Calculated properties

## NbTi3Si4 [Pmmm, No. 47], neutral Ti_Si (site 1 of 2), 32-atom supercell, elemental reference states
GGA-PBE results
formation energy: 0.5 eV

## Na2O [Fm-3m, No. 225], neutral V_Na, supercell size: 48 atoms, chemical potential limit: O-rich
rev-vdW-DF2 results
remark: doubtful: it includes the strain energy of another functional's geometry
formation energy: 0.3 eV

## L12 Fe3Pt [Pm-3m, No. 221]
GGA-PBE results
magnetic moment: 2.1 μB per atom
experiment: Fe0.75Pt0.25 (alloy, Fm-3m): saturation moment per atom = 2.27 μB (experiment)

## ThGe2 [Cmcm, No. 63], (001) facet, 7.9 Å thick film
GGA-PBEsol results
calculated band gap: 0.0 eV